First-principles data

We ran r2SCAN+D3(BJ) on Al1 Ge1 S3 (space group P-31m, no. 162) and found that its cell volume per atom is 20 Å^3/atom.

We ran PET-OMat-S (machine-learned potential) on Cr5 V3 (space group Im-3m, no. 229) and found that its cell volume per atom is 12 Å^3/atom.

We ran r2SCAN+SOC on Ga1 Pd2 Sc3 Zn3 (space group P-6, no. 174) and found that its cell volume per atom is 17 Å^3/atom.

When D019 MoCo3 (+1% (0001) biaxial strain) is calculated with EAM (force field), the cell volume per atom is 12 Å^3/atom. As measured, unstrained MoCo3 (P63/mmc) has a volume of 11.69 Å³/atom (diffraction).

When beta-gallium(III) nitride (+1.6% uniaxial deformation along [110]) is calculated with HSE06, the cell volume per atom is 11 Å^3/atom. Measurements on unstrained GaN (P63mc) find a volume of 11.52 Å³/atom (diffraction).

When In2 Se3 Sn3 Te3 (space group C2/m, no. 12) is calculated with r2SCAN, the cell volume per atom is 29 Å^3/atom.

When Hg4 S3 Te3 Zn2 (space group P3m1, no. 156) is calculated with SOGGA, the cell volume per atom is 27 Å^3/atom.

We ran r2SCAN+D3(BJ) on Mo3 S2 Se6 Sn1 (space group P-6m2, no. 187) and found that its cell volume per atom is 21 Å^3/atom.